| Crystal | Symmetry | lab value | Theory | Result |
|---|---|---|---|---|
| Co2 Ga1 Sc5 | I4/mcm | - | DFT (r2SCAN) | average volume per atom 18.9 Å^3/atom |
| As1 Te2 Ti2 | R-3m | - | r²SCAN+rVV10 | mean net atomic charge of Ti from Bader analysis 1.46 e; mean net atomic charge of As from Bader analysis -1.54 e; mean net atomic charge of Te from Bader analysis -0.69 e |
| Ir2 O6 Sr1 | P-31m | - | DFT (r2SCAN) | incompressibility 105 GPa |
| Ag1 F8 Hg1 Na2 | P-1 | - | DFT (r2SCAN) | magnitude of the spin contribution to the mercury magnetic moment in the presence of SOC 0.33 Bohr magnetons; net μ_spin (SOC) 0.98 μB per formula unit |
| Ba1 Ga3 Pd5 | Cmcm | - | DFT (r2SCAN) | main component V_zz of the EFG tensor at Ba 4.64 ×10²¹ V/m²; EFG asymmetry (Ba) 0.13; absolute value of eQV_zz/h at the barium nucleus 26.5 MHz; highest-frequency Ba NQR line 13.3 MHz |
| Bi1 Fe2 O9 Sr3 | P-3m1 | - | r²SCAN+U | Drude plasma frequency 1.60 eV; root-mean-square Fermi velocity 4.33 ×10⁵ m/s; ρ_0 × λ 83.9 ×10⁻¹⁶ Ω m²; lowest plasma frequency ω_p 0.19 eV; maximum plasma frequency 1.96 eV; best-axis ρλ 56.2 ×10⁻¹⁶ Ω m² |
| As1 Na3 O3 S1 | R3c | - | hybrid DFT (HSE06) | computed band-gap energy 4.75 eV |
| As1 Ce1 Rh1 | Pnma | volume = 19.92 Å³/atom (diffraction) | DFT (r2SCAN) | average volume per atom 20.3 Å^3/atom |